r²SCAN predicts that Ba4Te2I3 [P-3m1] has a mean atomic volume of 46.9 Å3/atom.
r²SCAN predicts that ZrCuGeAs [P4/nmm, no. 129] has a mean atomic volume of 16.6 Å3/atom.
r²SCAN predicts that Be2Sn2SbP3 [C2] has a mean atomic volume of 21.8 Å3/atom.
r2SCAN+rVV10 predicts that Hf3Ta2Ge3 [P63/mcm] has a mean atomic volume of 17.8 Å3/atom.
r²SCAN predicts that ZnInAsTe [R3m, no. 160] has a mean atomic volume of 28.6 Å3/atom.
r²SCAN predicts that Y$_{12}$Mn$_{5}$C$_{15}$ [P$\bar{6}$2m, no. 189] has a mean atomic volume of 15.1 Å3/atom.
r2SCAN+rVV10 predicts that ZnC4H2O4·2H2O [P21/c] has a mean atomic volume of 8.7 Å3/atom. Measurements on it find a volume of 9.06 Å³/atom (298 K, diffraction).
r2SCAN+rVV10 gives alpha-CdP$_{2}$ a mean atomic volume of 23.1 Å3/atom. When it is measured, the volume is 23.07 Å³/atom (diffraction).
r²SCAN predicts that Fe$_{3}$Ni$_{12}$Zn [P4/mmm, no. 123] has a mean atomic volume of 10.9 Å3/atom.
r2SCAN+rVV10 predicts that ZnC2O4 [P21/c] has a mean atomic volume of 10.1 Å3/atom.
r²SCAN gives WAl [P4/nmm, no. 129] a mean atomic volume of 15.3 Å3/atom.
r²SCAN predicts that HfRhZn [Cmcm] has a mean atomic volume of 16.5 Å3/atom.